Calculations on Ba$_{24}$Mo$_8$O$_{47}$S (space group P1, triclinic) with HSEsol yield a theoretical energy gap of 2.97 eV.

With r2SCAN, we obtain for Li$_6$Be$_2$O$_5$ (space group P-1, triclinic) a theoretical min. direct gap of 5.79 eV.

With r2SCAN, we obtain for the (11-1) surface of cuspidine-type La$_4$Ga$_2$O$_9$ an adsorption energy of the undissociated H$_2$ molecule with the r²SCAN meta-GGA of -0.18 eV.

Calculations on NaBa$_2$YTi$_4$O$_{12}$ (space group P2/c, monoclinic) with HSE06 yield a magnetic moment of 0.00 μB per atom.

With r2SCAN, we obtain for Sr$_2$ZnO$_3$ (space group Immm, orthorhombic) a bulk elastic modulus of 103 GPa.

Calculations on Hg$_3$PtAu$_2$Ir$_2$Te$_6$ (space group Cmcm, orthorhombic) with r2SCAN yield a ΔH$_f$ of -0.20 eV/atom.

Calculations on In2GaAs3 (space group Cmc21) with r2SCAN+rVV10 yield a ΔH$_f$ of -0.37 eV/atom.

With r2SCAN, we obtain for interstitial He in Na2Ti4O9 (space group C2/m) an E$_{bind}$ (single He interstitial) of -0.12 eV, a relaxation volume of one He interstitial of 1.1 Å3 and a change in total magnetic moment of the cell on adding one He atom of 0.00 Bohr magnetons.

Calculations on PbTa2O6 (space group P-31m) with r2SCAN yield a ΔH$_f$ of -2.74 eV/atom.

With r2SCAN, we obtain for Mn$_3$Pd (space group Pm-3n, cubic) a mean energy for a set of vacant lattice sites of 1.33 eV.

With r2SCAN, we obtain for TaMo7N12 (space group Cm) a mean atomic volume of 11.0 Å³ per atom.

Calculations on LiCu$_2$O$_4$ (space group Fd-3m, cubic) with r2SCAN yield a modulus of elasticity in shear of 54 GPa and a Young modulus of 143 GPa.

Calculations on NbCuAg (space group P-6m2, hexagonal) with r2SCAN yield a calculated density of 9.53 g/cm^3, a formation energy with respect to competing phases of 186 meV per atom, a cohesive energy E$_c$ of 4.21 eV/atom and a total density of states (TDOS) at E$_F$ of 0.26 per eV per atom.

With HSE06, we obtain for V$_2$O$_5$·3H$_2$O (space group P1, triclinic) a theoretical min. direct gap of 2.97 eV.

With HSE06, we obtain for Li$_6$Zn$_4$Si$_3$O$_{13}$ (space group P6$_3$, hexagonal) a mean atomic volume of 10.4 Å³ per atom.

Calculations on NaSnP (space group P3m1, trigonal) with r2SCAN+rVV10 yield a calculated density of 3.77 g/cm^3, a formation energy with respect to competing phases of 8 meV per atom and a cohesive energy E$_c$ of 3.10 eV/atom.

Calculations on the (211) surface of Cs$_3$LiGe$_4$O$_{10}$ (space group P-42$_1$m, tetragonal) with r2SCAN (remark: perhaps lowered by a distortion) yield a surface energy γ of 0.55 J/m2.

Calculations on interstitial H (H$_\text{i}$) in InAl$_3$Sb$_3$As (space group Pmc2$_1$, orthorhombic) with r2SCAN, against HSE06's band edges yield a donor CTL below the CB minimum of 0.96 eV, an acceptor ionization energy ΔE$_A$ from the valence band edge of 0.10 eV, a min(E$_T$ − E$_V$, E$_C$ − E$_T$) for the deepest defect level of 0.10 eV and a H⁺ interstitial formation energy at the valence band edge of 1.63 eV.

Calculations on the (001) surface of Ta$_7$WSi$_{16}$ (space group F222, orthorhombic) with r2SCAN yield a surface energy γ of 2.38 J/m2.

Calculations on Sc$_4$ZnSb$_5$ (space group I4/m, tetragonal) with r2SCAN+rVV10 yield a bulk elastic modulus of 69 GPa.

Calculations on FeTi$_3$O$_8$ (space group Immm, orthorhombic) with r2SCAN+U yield a magnetic moment of 0.00 μB per atom.

Calculations on Li$_2$BiSbO$_6$ (space group C2, monoclinic) with HSE06 yield a theoretical min. direct gap of 3.50 eV, a theoretical SOC-corrected band gap of 3.41 eV, a calculated density of 5.99 g/cm^3 and a formation energy with respect to competing phases of 42 meV per atom.

With HSE06, we obtain for Sc2Hf3N6 (space group C2/m) a theoretical energy gap of 1.40 eV.

With r2SCAN, we obtain for the (001) surface of Ru5Os3PdPt (space group Pm) (remark: on the Pd side of (001), next to Pd) a r2SCAN H$_2$* dissociation barrier of 0.10 eV, a r2SCAN energy of H$_2$ fragments coadsorbed on neighboring sites of -0.68 eV and a transition-state (TS) energy for H$_2$ splitting at the r2SCAN level of -0.01 eV.

Calculations on MoO3 (space group Pnma) with HSE06 yield a theoretical energy gap of 3.50 eV. As measured, MoO3 (Pnma) has a band gap of 3.0 eV (orthorhombic layered).

Calculations on the (111) surface of Cs3TiS3 (space group Cmce) with r2SCAN yield a surface energy γ of 0.25 J/m2.

Calculations on Ca$_6$Mg$_2$As$_2$Te$_5$ (space group R-3m, rhombohedral) with r2SCAN+rVV10 yield a modulus of elasticity in shear of 31 GPa and a Young modulus of 76 GPa.

With r2SCAN, we obtain for RbPtTe (space group P2$_1$3, cubic) a magnetic moment of 0.00 μB per atom.

With r2SCAN, we obtain for KLaO$_2$ (space group P6$_3$/mmc, hexagonal) a ΔH$_f$ of -2.87 eV/atom.

With r2SCAN, we obtain for the (100) surface of ScCuSn (space group F-43m, cubic) a WF of 3.77 eV.

With r2SCAN, we obtain for VRu$_2$Ir (space group Cmcm, orthorhombic) a calculated density of 13.63 g/cm^3, a formation energy with respect to competing phases of 13 meV per atom, a cohesive energy E$_c$ of 6.40 eV/atom and a total density of states (TDOS) at E$_F$ of 0.86 per eV per atom.

With r2SCAN, we obtain for Fe4CoSb2Te2 (space group Cm) a bulk elastic modulus of 60 GPa.